Simulation summary

Experiment gives Na3SbS4 (I-43m) at ambient pressure a = 7.191 Å (powder XRD). Calculations on Na3SbS4 [No. 217] (1 GPa) with r2SCAN yield an a of 7.071 Å, a density ρ of 2.996 g/cc, a nearest-neighbor distance averaged over all atoms of 2.553 Å, a minimum first-shell coordination distance d_min of S of 2.343 Å, a longest S bond length in the first coordination shell of 2.343 Å and a dilatation ΔV/V of -3.852 %.